Computed values

optPBE-vdW predicts that YZr2 (space group R-3m) has a calculated band gap of 0.0 eV.
rSCAN predicts that NbCu3 (space group Pm-3m) has a calculated band gap of 0.0 eV.
HISS gives Sc2AuIn (space group No. 123) (under 1 GPa pressure) a calculated band gap of 0.0 eV.
HSE06 hybrid DFT gives SrRh2P2 (space group No. 154) a calculated band gap of 0.4 eV.
HSEsol predicts that luzonite-type InGa3N4 has a calculated band gap of 2.1 eV. When InGa3N4 (alloy, P63mc) is measured, the band gap is 2.55 eV (film, 105 nm, 295 K, optical transmission).
RS-DDH gives TiSi2C3 (space group No. 156) (+0.5% (10-10) biaxial strain) a calculated band gap of 1.7 eV.
r2SCAN meta-GGA gives HfTa2Mo3C6 (space group No. 123) a calculated band gap of 0.0 eV.
QSGW gives MgO (space group No. 225) (+1.6% uniaxial deformation along [110], cell otherwise fixed) a calculated band gap of 8.7 eV. Experimentally, unstrained MgO (Fm-3m) has a band gap of 7.7 eV (direct, optical).
AM05 gives CaFeO4 (space group No. 82) (lattice fixed to that of CaRuO4) a calculated band gap of 0.5 eV.
HSE06 hybrid DFT gives BeMg2Zn2Te5 (space group No. 160) a calculated band gap of 2.6 eV.
r2SCAN meta-GGA gives V4PdPt (space group No. 10) a calculated band gap of 0.0 eV.
HSE06 hybrid DFT predicts that Ir2Si (space group I4/mmm) (on the lattice of Pt2Si) has a calculated band gap of 0.0 eV.
HSE06 hybrid DFT predicts that Ni2AuGa (space group No. 123) (+2.4% (001) biaxial strain) has a calculated band gap of 0.0 eV.
DFT-LDA gives MgZn3Te4 (space group No. 156) a calculated band gap of 1.3 eV. As measured, MgZn3Te4 (alloy, F-43m) has a band gap of 2.4 eV (UV-vis-NIR transmittance).
optB88-vdW gives Nb2WAu2 (space group I4/mmm) a calculated band gap of 0.0 eV.
HSE06 hybrid DFT gives YTi2TaO8 (space group No. 119) a calculated band gap of 4.3 eV.
HSE06 hybrid DFT gives Cs2SnZn2Te4 (space group C2/m) a calculated band gap of 1.0 eV.
HSE03 predicts that WCu2Al (space group P4mm) has a calculated band gap of 0.0 eV.
r2SCAN50 predicts that SiGe3 (space group No. 160) (+3% (0001) biaxial strain) has a calculated band gap of 2.4 eV.
revPBE0 predicts that BaZnO2 (space group No. 166) (under 3 GPa pressure) has a calculated band gap of 4.7 eV.
r2SCANh gives ScBiS2 (space group P1) a calculated band gap of 0.6 eV.
DFT (PBEsol) gives La4Se3O (space group No. 221) a calculated band gap of 0.0 eV.
TASK predicts that Cd2SeTe (space group No. 160) has a calculated band gap of 1.5 eV.
HSE06 hybrid DFT predicts that Rb3ClBr2 (space group No. 164) (under 0.5 GPa pressure) has a calculated band gap of 5.7 eV.